Simulation summary

According to rVV10, AlAgP2Se5S (P1, No. 1) (remark: without LO-TO splitting) has a highest optical phonon frequency at Γ of 481 cm-1.
At the LAK level, Sc2TiNbGe2 (P-4m2) shows a density of states within about 0.2 eV of the Fermi energy of 0.688 states/eV per atom.
At the GGA-PBEsol level, K3HF2 (P-3m1, No. 164) (remark: doubtful) shows a hole effective mass (harmonic mean over directions) of 4.038 m_0.
According to r²SCAN, Pt3Ca2Sb (R-3m, No. 166) has a density of states within about 0.2 eV of the Fermi energy of 0.403 states/eV per atom, an orientationally averaged unscreened plasma frequency of 5.225 eV, a basal-plane Drude plasma energy ħω_p of 4.077 eV, a Drude plasma energy ħω_p along the c axis of 6.977 eV, an orientation-averaged ρλ product of 14.51 10⁻¹⁶ Ω m² and a resistivity–mean free path product in the basal plane of 20.40 10⁻¹⁶ Ω m².
According to HSE, ordered Ga0.25Al0.75N (P3m1, No. 156) (under uniaxial strain of +2.4% in the [0001] direction) has a computed lowest direct bandgap of 4.451 eV. When Ga0.25Al0.75N (alloy, P63mc) is measured, the band gap is 5.2 eV (film, doped, 295 K, photoluminescence).
At the r²SCAN level, Nb5TiC3 (P31m, No. 157) (remark: doubtful: the cell and its end members may not have kept one structure) shows an enthalpy of mixing ΔH_mix from the P-3m1 end members Nb2C and Ti2C of -4.391 meV per atom.
At the GGA-PBEsol level, ScSi2 (scandium disilicide) (P6/mmm, No. 191) shows an enthalpy of formation of -0.5 eV per atom.
At the MS2 level, AlGa2InP4 (P-42m, No. 111) (+0.5% biaxial strain parallel to (001)) shows a mean atomic volume of 22 Å3/atom.
According to r²SCAN, Ca4SnN4 (P-1) has a lowest zone-center optical phonon frequency (negative if imaginary) of 96.83 cm-1.
At the PET-MAD-S 1.6 (machine-learned potential) level, V2Nb2CN3 (P3m1, No. 156) shows a C44 of 199.4 GPa, a Hill-averaged Poisson ratio of 0.210, a v_L (polycrystal) of 8.846 km/s, a v_t (polycrystal) of 5.360 km/s and a Debye temperature Θ_D from the average sound velocity of 822.2 K.
According to r²SCAN, PdRb2S2 (Immm, No. 71) (uniaxial ε_[100] = +1%, ε_⊥ = 0) (remark: without LO-TO splitting) has a highest optical phonon frequency at Γ of 313 cm-1.
According to HSE06+BSE, SnPbNa2Cl6 (R3, No. 146) has a binding energy of the lowest Q = 0 exciton of 0.789 eV, a lowest dipole-allowed exciton energy of 3.535 eV and a n_BSE(589 nm) of 2.241.
According to HSE, Pb4PtPd3 (Pm, No. 6) (keeping the Pd3PtSn4 lattice) has a density of states within about 0.2 eV of the Fermi energy of 0.253 states/eV per atom.
According to HSE, Sn4PbS2Se3 (Imm2) (at 3 GPa) has a mean atomic volume of 25 Å3/atom.
At the r²SCAN level, MgLuAlO4 (Imma) (remark: without LO-TO splitting) shows a highest optical phonon frequency at Γ of 675 cm-1.
At the r²SCAN level, Fe2Mn4GeSi (P-4m2, No. 115) (P = 8 GPa) (remark: doubtful) shows a lattice parameter a of 3.981 Å, a c-axis length of 5.644 Å, a density of 8.024 g cm⁻³, an average nearest-neighbour interatomic distance of 2.432 Å, a shortest Fe–neighbor distance in the first coordination shell of 2.426 Å and a distance from Fe to its farthest first-shell neighbor of 2.874 Å.